DFT results

Compound & Space group & System & Functional & Remark & Result & lab value \\
\hline
8H-SiC & - & uniaxial [11̄00] strain of -3% & r2SCAN meta-GGA & without LO-TO splitting & highest optical phonon frequency at Γ 979 cm^-1 & unstrained SiC (3C (zinc blende), F-43m): highest zone-centre phonon = 797.5 cm⁻¹ (292 K, FTIR reflectance) \\
monoclinic CdSnSiO₅ & C2/c, No. 15 & - & r²SCAN+D3(BJ)-ATM & - & lowest Γ-point phonon frequency excluding acoustic modes (imaginary reported as negative) 15.98 cm^-1; direction-averaged optical dielectric constant 3.481; mean long-wavelength refractive index 1.866 & - \\
cubic CrSn₄ & Im3̄m, No. 229 & - & DFT-LDA & - & mean atomic volume 23.5 Å³/atom & - \\
hexagonal KInO₂ & P6₃/mmc, No. 194 & - & r2SCAN meta-GGA & - & heat of formation -1.84 eV/atom & - \\
CdTl4Sb4Te & R3m & - & LAK & - & calculated bandgap 0.00 eV & - \\
monoclinic Mg₂CdHgZnTe₅ & Cm, No. 8 & - & DFT-LDA & - & effective mass of electrons 0.09 m_e & - \\
trigonal LaPbSbO₆ & P312, No. 149 & +2% equibiaxial strain in (112̄0) & r2SCAN meta-GGA & - & mean atomic volume 15.2 Å³/atom & - \\
tetragonal Sr₃Ga₂O₆ & I4/mmm, No. 139 & - & DFT-LDA & - & static dielectric constant κ 15.9 & - \\
tetragonal Cs₂Ca₂AsSb & P4mm, No. 99 & - & DD-r²SCANH & - & calculated minimum direct energy gap 2.740 eV & - \\
hexagonal ScAgO₂ & P6₃/mmc, No. 194 & -0.5% equibiaxial strain in (0001) & PET-OMAD-S (machine-learned potential) & - & mean atomic volume 13.4 Å³/atom & - \\
monoclinic BaCuBSe₃ & C2/m, No. 12 & pressurized to 6 GPa & r2SCAN meta-GGA & without LO-TO splitting & highest optical phonon frequency at Γ 756 cm^-1 & - \\
tetragonal AgPbTeF & P4/nmm, No. 129 & - & MVS & - & hole effective mass m_h* harmonically averaged over directions 0.696 m_e & - \\
orthorhombic Be₂PdO₄ & Cmmm, No. 65 & - & SCAN+rVV10 & - & effective mass of electrons 0.64 m_e & - \\
tetragonal RbPN₂ & I4/mcm, No. 140 & - & PET-OMat-S+D3(BJ) (machine-learned potential) & - & θ_D from the mean sound velocity 217.5 K & - \\
orthorhombic MgCdZn₃Te₅ & Imm2, No. 44 & - & rSCAN & - & hole effective mass m_h* harmonically averaged over directions 0.309 m_e & - \\
ilmenite-type NaNbO3 & R-3 & - & optB86b-vdW & - & calculated minimum direct energy gap 4.081 eV & NaNbO3 (Pbcm): smallest direct gap = 4.45 eV (295 K, spectroscopic ellipsometry) \\
AuInSb2 & P4mm & - & r2SCAN meta-GGA & - & heat of formation 0.18 eV/atom & - \\
trigonal HfNbV₂N₄ & P3m1, No. 156 & - & HSE06 hybrid DFT & doubtful: it includes the strain energy of another functional's geometry & heat of formation -1.21 eV/atom & - \\
CsRb2Au3Bi2 & R-3m & - & DFT (PBEsol) & without LO-TO splitting & highest optical phonon frequency at Γ 160 cm^-1 & - \\
TaAl & P213 & - & DFT (PBEsol) & - & mean density of states in a window of roughly ±0.2 eV centred on E_F 0.817 states/eV per atom & - \\
Mn2CoSn & F-43m & -2.4% uniaxial strain along [111] & revTPSS & - & net spin moment 2.03 μB/atom & unstrained Mn2CoSn (F-43m): saturation moment per atom = 0.745 μB (polycrystal, 5 K, SQUID) \\
2H-AuAlO₂ & P6₃/mmc, No. 194 & - & SCAN+rVV10 & - & mean atomic volume 11.0 Å³/atom & - \\
HfFe4Pd & F-43m & - & WC & - & mean density of states in a window of roughly ±0.2 eV centred on E_F 0.916 states/eV per atom; spin polarisation in the vicinity of the Fermi level -20.35 %; max. atomic spin moment m_s 2.035 μB & - \\
CoPt2Al4 & R-3m & +2.4% biaxial strain in the (0001) plane & vdW-DF3-opt1 & - & mean density of states in a window of roughly ±0.2 eV centred on E_F 0.211 states/eV per atom; elastic strain energy 15.66 meV per atom; ⟨σ_∥⟩ (tension positive) 6.968 GPa & - \\
tetragonal ScGa₃Al₂N₆ & P4̄m2, No. 115 & - & DFT (PBEsol) & - & static dielectric constant κ 10.4 & - \\
orthorhombic RbKPdBr₄ & Pmmm, No. 47 & - & DFT (PBEsol) & - & θ_D from the mean sound velocity 134.5 K & - \\
Sr4SnGeO8 & C2/m & - & HSE06 hybrid DFT & doubtful: it includes the strain energy of another functional's geometry & heat of formation -2.46 eV/atom & - \\
HfSc3Ta4Ga4 & I4mm & - & DFT (PBEsol) & - & mean density of states in a window of roughly ±0.4 eV centred on E_F 0.761 states/eV per atom; largest normal-mode wavenumber at the simulation cell's Brillouin-zone center 233.7 cm^-1 & - \\
CaScCu2Ga2 & P-3m1 & - & HSE12 & - & calculated bandgap 0.00 eV & - \\
rhombohedral RbYIn₂F₆ & R3, No. 146 & - & HSE06 hybrid DFT & - & calculated bandgap 4.26 eV & - \\
monoclinic ZnWSe₄ & C2/c, No. 15 & - & rVV10 & without LO-TO splitting & highest optical phonon frequency at Γ 258 cm^-1 & - \\
tetragonal SrGe₃Si & I4mm, No. 107 & - & r2SCAN meta-GGA & doubtful: two programs disagree under PBEsol & c-axis lattice parameter 9.122 Å & - \\